optB88-vdW run on Hf₄Cr₂CN (space group P-3m1, #164) (remark: doubtful: it includes the strain energy of another functional's geometry) finished: formation energy = -0.55 eV/atom
PBE run on GeTiO₃ (space group Amm2, #38) finished: formation energy = -2.20 eV/atom
PBEsol run on CsCdI₂Br (space group Fmmm, #69) finished: formation energy = -1.18 eV/atom
PBEsol run on Cd₃CoS₄ (space group Amm2, #38) (remark: doubtful: it includes the strain energy of another functional's geometry) finished: formation energy = -0.43 eV/atom
r2SCAN+D3(BJ) run on indium monosulfide (space group Fm-3m, #225) (remark: doubtful: it includes the strain energy of another functional's geometry) finished: formation energy = -0.60 eV/atom; vs measured: InS (Pnnm): formation enthalpy -0.729 eV/atom (298 K, combustion calorimetry)
LDA run on zinc selenide (space group Fm-3m, #225) finished: formation energy = -0.40 eV/atom; vs measured: ZnSe (F-43m): formation enthalpy -160 kJ/mol (298 K, thermochemical tables)
RPBE run on ordered Mg₀.₅Zn₀.₅TeO₄ (space group P2, #3) (remark: doubtful: it includes the strain energy of another functional's geometry) finished: formation energy = -1.11 eV/atom
TPSS run on cubic lead titanate, initialized in Pm-3m symmetry (remark: doubtful: it includes the strain energy of another functional's geometry) finished: formation energy = -2.36 eV/atom; vs measured: PbTiO3 (macedonite, P4mm): formation enthalpy -1198.7 kJ/mol (298.15 K)
r²SCAN run on Mn4GeS8 (space group F-43m) (remark: doubtful: it includes the strain energy of another functional's geometry) finished: formation energy = -0.55 eV/atom
WC run on ordered ZnIn₀.₅Al₁.₅O₄ (space group R-3m, #166) finished: formation energy = -2.51 eV/atom
PBEsol run on WVSe3Te (space group P3m1) (remark: doubtful: it includes the strain energy of another functional's geometry) finished: formation energy = -0.47 eV/atom
SevenNet-0 (machine-learned potential) run on HfZrW2Mo2 (space group Imm2) finished: formation energy = -0.27 eV/atom